TlSe-type In₀.₅Ga₀.₅Se (+2.4% biaxial strain parallel to (001)) was studied in optPBE-vdW, where its E_strain equals 4.544 meV/atom and its mean in-plane stress σ∥ (positive = tensile) equals 1.142 GPa.
Within r2SCAN+D3(BJ), AsB₂In₃Sb₄ (space group Imm2) is found to have a formation enthalpy of 0.22 eV per atom.
Within DFT (PBEsol), HfNb₂Pd₁₅Si₃ (space group Cmmm) (under uniaxial strain of +1.6% in the [010] direction, other dimensions fixed) is found to have a mean density of states in a window of roughly ±0.4 eV centred on EF of 0.630 states/eV per atom, an E_strain of 3.464 meV/atom and an applied uniaxial stress (σ > 0 for tension) of 4.526 GPa.
C12H4Cl4S4 (space group P21/c) (at 2 GPa) was studied in r2SCAN+D3(BJ), where its V/N equals 13.1 A^3/atom. Experimentally, C12H4Cl4S4 (P21/c) at ambient pressure has a volume of 14.94 Å³/atom (123 K, diffraction).
Within SevenNet-0 (machine-learned potential), NiPtRh (space group P3m1) is found to have an elastic stiffness constant C44 of 33.98 GPa, a Poisson's ratio (Voigt–Reuss–Hill average) of 0.384, a longitudinal wave velocity of the polycrystalline aggregate of 4.677 km s⁻¹, a transverse acoustic velocity vT in polycrystalline form of 2.030 km s⁻¹ and a Debye temperature from elastic constants of 284.8 K.
Within r2SCAN meta-GGA, AgCu₃S₈Si₂Zn₂ (space group C2) is found to have a calculated band gap of 1.58 eV.
MgPd5Ag2 (space group I4/mmm) was studied in HISS, where its mean density of states in a window of roughly ±0.2 eV centred on EF equals 0.358 states/eV per atom.
Within PBEsol0, ordered Sn₀.₅Si₀.₅O₂ (space group P312) is found to have a calculated min. direct gap of 4.504 eV.
Within HSE06+D3, C2N2Te (space group Cmce) (at 3 GPa) is found to have an electron effective mass m* of 0.78 m0.
CaRb₂Se₄Sn₂ (space group C2/m) was studied in DFT (PBEsol) (remark: doubtful), where its hole effective mass (harmonic mean over directions) equals 0.510 m0.
zircon-type lutetium vanadate (-3% biaxial strain parallel to (001)) was studied in HSE06 hybrid DFT, where its electron effective mass m* equals 1.07 m0.
Within HSE06 hybrid DFT, STe₂Zn₃ (space group Imm2) (remark: doubtful) is found to have a hole effective mass (harmonic mean over directions) of 0.280 m0.
InGa3Al3P7 (space group R3m) was studied in DFT (PBEsol), where its bulk modulus equals 82 GPa.
AuP₂Pd (space group P3̄m1) (P = 2 GPa) was studied in OFR2, where its calculated band gap equals 0.00 eV.
phosphorus(III) oxide (space group P2₁/m) was studied in vdW-DF2, where its electron effective mass m* equals 2.15 m0.
Mn₅SiSn₂ (space group Cmmm) was studied in DFT (PBEsol), where its formation enthalpy equals 0.07 eV per atom.
Within RPA@r2SCAN, CGaTaTi (space group P3̄m1) is found to have a formation enthalpy of -0.71 eV per atom.
C11b molybdenum digermanide (-0.8% uniaxial strain parallel to [110]) was studied in DFT (PBEsol), where its V/N equals 14.8 A^3/atom. Experiment gives unstrained MoGe2 (Pnma) a volume of 15.65 Å³/atom (diffraction).
ScAuP2Se6 (space group P-31c) was studied in rev-vdW-DF2, where its V/N equals 24.0 A^3/atom.
ClHoO₄Sb₂ (space group P4/mmm) was studied in DFT (PBEsol), where its largest on-site spin moment equals 3.820 μB.
Within HSEsol, MgNiPt₂ (space group P4/mmm) (alternating spin-up and spin-down (100) planes) is found to have a calculated band gap of 0.00 eV.
BaH₅RhSr (space group Imm2) (-1.2% uniaxial strain parallel to [100]) was studied in vdW-DF-cx, where its E_strain equals 0.323 meV/atom and its applied uniaxial stress (σ > 0 for tension) equals -0.605 GPa.
Within MACE-MPA-0 (machine-learned potential), MoO₆V₂ (space group P3̄1m) is found to have a V/N of 10.9 A^3/atom.
Within r2SCAN meta-GGA, As₄CdFeGe₂ (space group I4̄) is found to have a ρ of 5.350 g/cm3, an avg. NN distance rNN of 2.469 Å, a length of lattice vector a of 5.845 Å, a unit-cell edge length c of 11.14 Å and a mean distance between the iron site and the 4 closest atoms of 2.445 Å.
Sc3Zr3MnSb2 (space group P-62m) (at 1 GPa) was studied in r2SCAN meta-GGA, where its total magnetic moment per atom equals 0.23 μ_B/atom.
Within DFT (PBEsol), ordered CsRbAuP₀.₅As₀.₅ (space group Pm) is found to have a hole effective mass (harmonic mean over directions) of 1.037 m0.
Within r2SCAN meta-GGA, Ag₄Sb (space group C2/m) is found to have a formation enthalpy of 0.05 eV per atom.
carbon ditelluride (space group Pa3̄) was studied in HSE06 hybrid DFT (remark: doubtful: the result may have an error that comes from the set-up or the analysis), where its electron effective mass m* equals 1.76 m0.
ordered Hg₀.₇₅Zn₀.₂₅S₀.₂₅Te₀.₇₅ (space group R3m) (strained +3.6% in shear between [112̄0] and [0001]) was studied in r2SCAN meta-GGA, where its E_strain equals 0.574 meV/atom and its stress in shear equals 0.330 GPa.
C₁₀H₉NO₂ (space group P2₁) (P = 2 GPa) was studied in HISS, where its calculated band gap equals 4.09 eV.
Al2PSb (space group I-42d) was studied in GLLB-SC, where its hole effective mass (harmonic mean over directions) equals 0.383 m0.
Within HSE06 hybrid DFT, AlGa₂N₂P (space group P6₃mc) (under uniaxial strain of -4.5% in the [11̄00] direction, other dimensions fixed) is found to have a calculated band gap of 0.00 eV.